{"compound": "MoRu2Ni2Al4", "space_group": "P3m1", "method": "PET-OMat-S (machine-learned potential)", "average volume per atom [Å³ per atom]": 15.8}
{"compound": "Mn2HgSeTe2", "space_group": "#156", "method": "SevenNet-0 (machine-learned potential)", "remark": "not the ground state", "elastic modulus C44 [GPa]": 7.57, "ν (Hill average)": 0.395, "longitudinal wave speed c_L in a polycrystal [km/s]": 3.163, "shear sound speed (polycrystalline) [km/s]": 1.320, "θ_D from elastic constants [K]": 141.3}
{"compound": "B4 zinc oxide", "system": "under biaxial strain of -3% in the (11-20) plane", "method": "LAK", "calculated E_g^dir [eV]": 1.397, "observed": "unstrained ZnO (P63mc): band gap = 3.2 eV (bulk)"}
{"compound": "La4Ni3B6", "space_group": "#166", "method": "DFT (PBE)", "length of lattice vector a [Å]": 5.342, "c-axis lattice parameter [Å]": 23.62}
{"compound": "farringtonite Mg3P2O8", "method": "DFT-LDA", "calculated E_g^dir [eV]": 4.931}
{"compound": "Sn2GeSiO8", "space_group": "#35", "system": "under biaxial strain of -3.6% in the (010) plane", "method": "DFT (PBE)", "electron band mass [m_e]": 0.27}
{"compound": "Pd2Ag3Cu2Ga", "space_group": "#47", "method": "TPSS", "density of states at the Fermi energy [states/eV per atom]": 0.224}
{"compound": "SnCdSe2", "system": "sheet", "method": "vdW-DF-cx", "directional harmonic mean hole mass ⟨1/m_h*⟩⁻¹ [m_e]": 0.731}
{"compound": "Sn2SeTe3", "space_group": "#6", "method": "r2SCAN meta-GGA", "formation enthalpy [eV per atom]": -0.19}
{"compound": "BiVN2F2", "space_group": "#65", "method": "DFT-LDA", "average volume per atom [Å³ per atom]": 13.2}
{"compound": "PtNi3Al4", "space_group": "#123", "system": "uniaxially strained by -3% along [110]", "method": "SevenNet-0 (machine-learned potential)", "average volume per atom [Å³ per atom]": 12.7}
{"compound": "InGaSe2", "system": "2D form, biaxial in-plane strain ε = +1.5%", "method": "DFT (PBEsol)", "directional harmonic mean hole mass ⟨1/m_h*⟩⁻¹ [m_e]": 2.595}
{"compound": "B2 rhodium aluminide", "method": "DFT (PBEsol)", "bulk modulus [GPa]": 214}
{"compound": "Na2Be2AsSb", "space_group": "P-6m2", "method": "DFT-LDA", "remark": "doubtful", "directional harmonic mean hole mass ⟨1/m_h*⟩⁻¹ [m_e]": 0.336, "Hill-averaged shear modulus G_H [GPa]": 34.57, "aggregate Young's modulus Y (VRH) [GPa]": 83.64, "elastic modulus C11 [GPa]": 153.0, "elastic modulus C12 [GPa]": 40.34, "elastic modulus C13 [GPa]": 16.03}
{"compound": "B6N5As", "space_group": "#8", "system": "under 4 GPa pressure", "method": "HSE06@PBE", "calculated E_g^dir [eV]": 2.189}
{"compound": "Cs2SnICl5", "space_group": "I4mm", "system": "+3% biaxial strain in the (100) plane, other dimensions held", "method": "HSE06@PBE", "calculated E_g [eV]": 2.78}
{"compound": "FePt", "space_group": "R-3m", "method": "DFT (PBEsol)", "net magnetic moment μ [μ_B/atom]": 1.61, "observed": "FePt (P4/mmm): saturation moment per atom = 1.7 μB (magnetization)"}
{"compound": "PdAu7", "space_group": "Cmmm", "system": "-1% uniaxial strain along [100]", "method": "DFT (PBEsol)", "distance from gold to the furthest atom in its first coordination sphere [Å]": 2.907, "average strain perpendicular to the loading direction [%]": 0.450}
{"compound": "RuCoMnNi", "space_group": "#47", "method": "MACE-MPA-0 (machine-learned potential)", "average volume per atom [Å³ per atom]": 12.1}
{"compound": "o-hafnium oxide", "space_group": "#29", "method": "r2SCAN meta-GGA", "remark": "doubtful: it includes the strain energy of another functional's geometry", "total-energy difference E − E_P21/c [meV/atom]": 20.69}
{"compound": "BiSbSe3", "space_group": "#160", "system": "uniaxially strained by -1.5% along [11-20]", "method": "DFT-LDA", "average volume per atom [Å³ per atom]": 26.3}
{"compound": "CSi3", "space_group": "#160", "method": "SevenNet-0 (machine-learned potential)", "elastic modulus C44 [GPa]": 44.29}
{"compound": "WMoS6", "space_group": "#51", "method": "PET-OMAD-S (machine-learned potential)", "remark": "doubtful: it relaxed to a cell whose proportions differ from the given one's by over 8%", "lowest ω_opt(Γ) (< 0 if imaginary) [cm-1]": -94.76}
{"compound": "alpha-gallium oxide", "method": "DFT (PBE)", "lowest ω_opt(Γ) (< 0 if imaginary) [cm-1]": 143.5, "average ε_∞": 4.481, "observed": "electronic permittivity = 3.69 (α, corundum)"}
{"compound": "half-Heusler ErNiSb", "method": "DFT (PBEsol)", "average volume per atom [Å³ per atom]": 20.4, "observed": "volume = 20.55 Å³/atom (diffraction)"}
{"compound": "ReMoO6", "space_group": "Pmm2", "system": "-3% uniaxial strain along [010]", "method": "DFT (PBEsol)", "average volume per atom [Å³ per atom]": 13.3}
{"compound": "zinc-blende SiGe", "space_group": "#216", "method": "HSEsol", "calculated E_g^dir [eV]": 2.455}
{"compound": "ZrTiSiGe", "space_group": "Pmmm", "method": "PET-MAD-S 1.6 (machine-learned potential)", "average volume per atom [Å³ per atom]": 17.0}
{"compound": "TlLiTi4O8", "space_group": "#216", "method": "DFT (PBE)", "average volume per atom [Å³ per atom]": 12.4}
{"compound": "SnSi2CGe2", "space_group": "#44", "system": "under biaxial strain of +1.2% in the (001) plane", "method": "DFT (PBEsol)", "density of electronic states g(E) within roughly 0.2 eV on either side of the Fermi level [states/eV per atom]": 0.231, "strain energy E_s [meV/atom]": 2.129, "direction-averaged in-plane stress σ_ip (positive for tension) [GPa]": 1.554}
{"compound": "TiSi", "space_group": "P4/nmm", "method": "DFT (PBEsol)", "density of electronic states g(E) within roughly 0.2 eV on either side of the Fermi level [states/eV per atom]": 1.038}
{"compound": "Ge9Si", "space_group": "#160", "system": "under biaxial strain of -3.6% in the (0001) plane", "method": "HSE06 hybrid DFT", "calculated E_g^dir [eV]": 1.216}